Computed values

DFT (PBEsol) predicts that rhombohedral NaScF₄ (space group R3̄m) (ε_[0001] = +2.4%, uniaxial) has an atomic volume of 12.3 A^3/atom. In experiments on unstrained NaScF4 (P31), the volume is 12.50 Å³/atom (293 K, diffraction).

DFT (PBE) gives InP an atomic volume of 26.5 A^3/atom. Experiment gives it a volume of 25.27 Å³/atom (diffraction).

DFT (PBEsol) gives orthorhombic MgSeO₄ (space group Cmcm) an atomic volume of 12.2 A^3/atom.

DFT (PBEsol) gives hexagonal CoRu₂Ni (space group P6̄m2) an atomic volume of 11.9 A^3/atom.

r2SCAN meta-GGA gives orthorhombic Y₃GeN₃O₂ (space group Fmm2) ((001)-plane biaxial strain: +1.5%) an atomic volume of 12.9 A^3/atom.

DFT (PBEsol) gives monoclinic Ni₃CoGe₂Si₂ (space group Pm) an atomic volume of 12.4 A^3/atom.

AM05 predicts that tetragonal GeZn₂O₄ (space group I4̄2m) has an atomic volume of 13.2 A^3/atom. As measured, GeZn2O4 (R-3) has a volume of 13.41 Å³/atom (diffraction).

DFT-LDA predicts that rhombohedral Zr₃Te₂S (space group R32) has an atomic volume of 21.2 A^3/atom.

PET-OMAD-S (machine-learned potential) gives Pt6GaPb (space group P4/mmm) an atomic volume of 15.8 A^3/atom.

MACE-MPA-0 (machine-learned potential) predicts that orthorhombic Ga₃AsSb₂ (space group Imm2) ((001)-plane biaxial strain: +2.4%) has an atomic volume of 28.3 A^3/atom.

r2SCAN+D3(BJ) gives CuAu-ordered GaAs₀.₅P₀.₅ (space group P4̄m2) ((001)-plane biaxial strain: -3%) an atomic volume of 20.7 A^3/atom.

vdW-DF-cx gives orthorhombic SnZrPb₂O₆ (space group Pmm2) an atomic volume of 14.4 A^3/atom.